Simulation summary

Hg3TeI4 (No. 9) by DD-RSH-CAM => calculated band gap energy Eg from DD-RSH-CAM 2.76 eV
zinc-blende AlSb by DD-RSH-CAM => calculated band gap energy Eg from DD-RSH-CAM 1.81 eV; vs observed: band gap = 1.6 eV
Ca4Al6O13 (I-43m), atoms: as cut by DD-RSH-CAM => calculated band gap energy Eg from DD-RSH-CAM 7.98 eV
silver magnesium gallium telluride AgMgGaTe3 (No. 20) by DD-RSH-CAM => calculated band gap energy Eg from DD-RSH-CAM 2.36 eV
SnCdAg2SeS3 (No. 8) by DD-RSH-CAM => calculated band gap energy Eg from DD-RSH-CAM 1.49 eV
calcium tin iodide CaSn2I6 (No. 166) by DD-RSH-CAM => calculated band gap energy Eg from DD-RSH-CAM 3.02 eV
hexagonal GaInO3 by DD-RSH-CAM => calculated band gap energy Eg from DD-RSH-CAM 4.69 eV; vs observed: GaInO3 (β-Ga2O3 type, C2/m): band gap = 3.3 eV (approximate)
Tl2SnCl6 (Fm-3m) by DD-RSH-CAM => calculated band gap energy Eg from DD-RSH-CAM 5.21 eV
n = 2 Ruddlesden–Popper Ti2Sr3O7 by DD-RSH-CAM => calculated band gap energy Eg from DD-RSH-CAM 4.64 eV; vs observed: band gap = 3.2 eV (layered perovskite)
KBS2 (No. 167) by DD-RSH-CAM => calculated band gap energy Eg from DD-RSH-CAM 5.09 eV
Ag2Al2Se3S (C2) by DD-RSH-CAM => calculated band gap energy Eg from DD-RSH-CAM 3.13 eV
chalcopyrite InAgS2 (No. 122) by DD-RSH-CAM => calculated band gap energy Eg from DD-RSH-CAM 2.03 eV; vs observed: band gap = 1.9 eV (chalcopyrite, 298 K, low-temperature form)